| crystal | symmetry | theory | V/N [Å³/atom] | experiment |
|---|---|---|---|---|
| Bi₂Te₂S | R-3m | MACE-MPA-0+D3(BJ) (machine-learned potential) | 31 | volume 32.29 Å³/atom (diffraction) |